Calculated properties

Task: estimate the PET-OMat-S (machine-learned potential) result for Al2PY (space group P6222, #180).
Answer: ΔHf -0.33 eV per atom

Q: What does r2SCAN give for orthorhombic perovskite lanthanum manganite (+0.8% (001) biaxial strain)?
A: The cell volume per atom is 12.1 A^3/atom.
In the lab, unstrained LaMnO3 (Pnma) shows a volume of 12.24 Å³/atom (298 K, diffraction).

Task: estimate the PBE+D3(BJ) result for Hf5S6Se4 (space group Cm, #8) (remark: doubtful).
Answer: CBM effective mass 0.52 m_0

Task: estimate the PET-OMat-S (machine-learned potential) result for L12 Ag3Au.
Answer: incompressibility 97 GPa

Q: What does LDA give for platinum diantimonide (PtSb2) (space group P-3m1, #164)?
A: The cell volume per atom is 22.9 A^3/atom.
As measured, PtSb2 (Pa-3) has a volume of 22.28 Å³/atom (diffraction).

Task: estimate the PBEsol result for GeSi5Sn2 (space group Cm, #8) (-2% [100] uniaxial strain).
Answer: cell volume per atom 23.4 A^3/atom

Q: What does PBE give for AlGaNP (space group Pm, #6)?
A: The shortest Ga nearest-neighbour distance is 1.991 Å and the distance from Ga to its farthest first-shell neighbor is 2.366 Å.

Task: estimate the PBE result for In2AlN3 (space group Cmc21) (at 5 GPa).
Answer: cell volume per atom 13.5 A^3/atom